Calculations on a Vac$_{N}^{×}$ center (site 2 of 5) in HfZr$_3$TiN$_5$ (space group R3m, No. 160) (relative to the pure elements, supercell of 40 atoms) with LDA (remark: doubtful) yield a ΔE$_f$ of 3.5 eV.

With GGA-PBE, we obtain for AlGa2As3 (space group I-4m2) a computed widest gap in the density of states around E$_F$ of 0.625 eV and a computed gap between the highest occupied and lowest unoccupied levels of 0.625 eV.

With SevenNet-l3i5 (machine-learned potential), we obtain for In2AlAs3 (space group Cm) an average volume per atom of 28 Å^3/atom.

Calculations on an As$_{C}$ center (4-fold site) in InAl$_3$C$_3$ (space group P$\bar{6}$m2, No. 187) (sublattice concentration 1/12) with LDA (remark: doubtful: it includes the strain energy of another functional's geometry) yield a substitution energy E$_{sub}$ of -1.3 eV.

Calculations on a Nb$_{Ti}$ center (next to 4 Ge and 6 Si) in TiSiGe (space group F222, No. 22) (Nb doping level: 8.33%) with GGA-PBE yield an electronic DOS in a window of about ±0.4 eV centered on the Fermi energy of 0.354 states/eV per atom.

With GGA-PBEsol, we obtain for the (110) surface of NiSi2 (space group Fm-3m) (15.2 Å film) a surface energy γ of 1.3 J/m^2.

With PET-OMat-S (machine-learned potential), we obtain for HfAl (space group P$\bar{6}$m2, No. 187) a heat of formation of -0.2 eV atom⁻¹. When HfAl (Cmcm) is measured, the formation enthalpy is -79.79 kJ/mol (direct synthesis calorimetry).

With HSE06@PBE, we obtain for the (110) surface of LiF (space group Fm-3m) (7.2 Å film) a computed energy band gap of 8.0 eV. Experimentally, bulk LiF (Fm-3m) has a band gap of 14.2 eV.